Simulation summary

We ran DFT (LDA) on ordered Si₀.₅Ge₀.₅ in P6̄m2 and found that its theoretical minimum vertical band gap is 0.423 eV.
We ran DFT (LDA) on γ-Si3N4 in Fd-3m and found that its bulk elastic modulus is 313 GPa. As measured, it has a bulk modulus of 290 GPa (cubic spinel (gamma), powder).
When ScGe2TaO6 in Fm-3m is calculated with DFT-PBE, the theoretical E_gap is 1.62 eV.
When ordered Mg₀.₂Zn₀.₈O in I4̄m2 is calculated with PET-OMat-S (machine-learned potential), the average volume per atom is 12.4 Å^3/atom.
When Nb3B4 in Immm (-2% biaxial strain in the (001) plane) is calculated with DFT-PBE, the average volume per atom is 10.2 Å^3/atom. When unstrained Nb3B4 (Immm) is measured, the volume is 10.97 Å³/atom (diffraction).
When Nb4VC5 in R-3m is calculated with PET-OMAD-S (machine-learned potential) (remark: without LO-TO splitting), the ω_max(Γ) is 654 cm⁻¹.
When Al₃As₂Sb in I4̄m2 (-1.5% uniaxial strain along [001]) is calculated with DFT-PBE, the hole effective mass (harmonic mean over directions) is 0.202 m_0, the strain energy is 1.159 meV per atom and the longitudinal stress in uniaxial tension (+) or compression (−) is -0.925 GPa.
We ran DFT-PBEsol on a two-dimensional structure of moly disulfide and found that its theoretical minimum vertical band gap is 1.814 eV.
We ran PET-OMat-S+D3(BJ) (machine-learned potential) on ScCu₃Se₃ in R3̄ (at 15 GPa) and found that its average volume per atom is 15.2 Å^3/atom.
We ran hybrid DFT (HSE06) on LaAlZrO5 in Amm2 (at 6 GPa) and found that its theoretical E_gap is 5.04 eV.
We ran DFT-PBEsol on ordered Sn₀.₂₅Ge₀.₂₅Si₀.₅O₂ in P3 (at 4 GPa) and found that its average volume per atom is 16.5 Å^3/atom.
We ran DFT-PBE on a two-dimensional structure of nickelous oxide (+1% biaxial strain in its plane) and found that its theoretical E_gap is 0.00 eV.
We ran DFT-PBEsol on Hf₂V₃N₅ in R3̄m (-0.8% biaxial strain in the (0001) plane) (remark: doubtful) and found that its strain energy is 1.846 meV per atom.
When zirconium(IV) selenide in Fm3̄m is calculated with DFT (LDA) (remark: doubtful: it includes the strain energy of another functional's geometry), the energy relative to the P42/nmc phase is 63.87 meV per atom.
We ran DFT-PBEsol on ZrTaMn in Imma and found that its density of states within about 0.2 eV of the Fermi energy is 0.777 states/eV per atom.
We ran DFT (LDA) on trititanium aluminide in Fm3̄m and found that its D_calc is 4.526 g/cm3, its ⟨dNN⟩ is 2.729 Å, its lattice constant a is 6.302 Å and its Ti-site bond length averaged over the 8 nearest neighbours is 2.729 Å. As measured, Ti3Al (P63/mmc) has a density of 4.2 g/cm³.